DFT results

| crystal | symmetry | system | lab value | theory | computed VBM–CBM gap [eV] |
|---|---|---|---|---|---|
| rhodium | - | (110)-plane biaxial strain: +2% | unstrained Rh (Fm-3m): band gap 0 eV (a metal, no gap) | hybrid DFT (HSE06) | 0.00 |
| Ge4 Hf1 Ni4 Zr2 | Immm | uniaxial [100] strain of +0.5% | - | DFT-PBEsol | 0.00 |
| germanium dioxide | C2/m | uniaxial [001] strain of +0.5% | unstrained GeO2 (rutile, P42/mnm): band gap 4.68 eV (10 K, optical absorption) | hybrid DFT (HSE06) | 5.59 |
| As3 Au1 O6 | P2/m | - | - | hybrid DFT (HSE06) | 1.42 |
| C16H8F6O6S2 | P-1 | under 3 GPa pressure | - | rVV10 | 1.60 |
| SrVI4 | P2/m | - | - | HSE06+D3(BJ) | 3.61 |
| K1 P1 Sr1 | P4/nmm | - | - | hybrid DFT (HSE06) | 1.71 |
| Ca1 Cu2 O3 | Pmmn | uniaxial [100] strain of +1.5% | - | DFT (LDA) | 0.00 |